DFT results

According to PBEsol, CaBe$_2$N$_2$ [P-3m1, no. 164] has a cell volume per atom of 9.0 Å³ per atom. In the lab, CaBe2N2 (I4/mcm) shows a volume of 10.64 Å³/atom (diffraction). At the GFN1-xTB (tight binding) level, Pb$_8$S$_2$Se$_3$Te$_3$ [Pmm2, no. 25] shows a cell volume per atom of 28.0 Å³ per atom. According to LDA, In$_2$S$_3$ (indium sulfide) [R-3m, no. 166] (biaxial ε$_∥$ = +0.75%, (0001) plane) has a cell volume per atom of 21.4 Å³ per atom. When unstrained In2S3 (R-3c) is measured, the volume is 21.83 Å³/atom (diffraction). At the PBE level, WAg [Pmma, no. 51] shows a cell volume per atom of 16.6 Å³ per atom. At the r2SCAN level, Ge$_3$Sb$_4$ [P31c, no. 159] shows a cell volume per atom of 31.5 Å³ per atom. At the PBE level, Sc$_2$Ta$_2$GaAs [F222, no. 22] (biaxial ε$_∥$ = -1.6%, (010) plane) shows a cell volume per atom of 17.9 Å³ per atom. At the LDA level, Hf$_3$Ta$_3$C$_4$Ge$_2$ [P3m1, no. 156] shows a cell volume per atom of 16.5 Å³ per atom. At the MACE-MPA-0 (machine-learned potential) level, TiGeO$_4$ [F-43m, no. 216] shows a cell volume per atom of 23.1 Å³ per atom. At the PET-OMat-S (machine-learned potential) level, NiAs-type manganese telluride (-3% [0001] uniaxial strain) (remark: doubtful: it relaxed to a cell whose proportions differ from the given one's by over 8%) shows a cell volume per atom of 22.9 Å³ per atom. Experiment gives unstrained MnTe (P63/mmc) a volume of 25.08 Å³/atom (diffraction). At the PET-OMat-S (machine-learned potential) level, TaNbW$_2$C$_4$ [P2/m, no. 10] (biaxial ε$_∥$ = +1%, (100) plane) shows a cell volume per atom of 11.0 Å³ per atom. According to PET-OMat-S (machine-learned potential), MnS (manganese sulfide) [I-4m2, no. 119] (remark: doubtful) has a cell volume per atom of 22.6 Å³ per atom. In experiments on MnS (F-43m), the volume is 21.95 Å³/atom (diffraction). At the GFN1-xTB (tight binding) level, Ti$_3$MoS$_8$ [P-6m2, no. 187] (remark: doubtful: it relaxed to a cell whose proportions differ from the given one's by over 8%) shows a cell volume per atom of 17.3 Å³ per atom. According to PBE, Ge$_9$Si$_5$ [R3m, no. 160] (biaxial ε$_∥$ = -0.8%, (0001) plane) has a cell volume per atom of 22.3 Å³ per atom. At the PBEsol level, TaGaP [P-62m, no. 189] (+1.5% [0001] uniaxial strain) shows a cell volume per atom of 15.5 Å³ per atom. At the PBE level, Ga$_2$Al$_3$P$_2$As$_3$ [Cm, no. 8] shows a cell volume per atom of 22.5 Å³ per atom. According to PBE, ScTaO$_4$ (scandium tantalate) [Pnc2, no. 30] has a cell volume per atom of 11.9 Å³ per atom.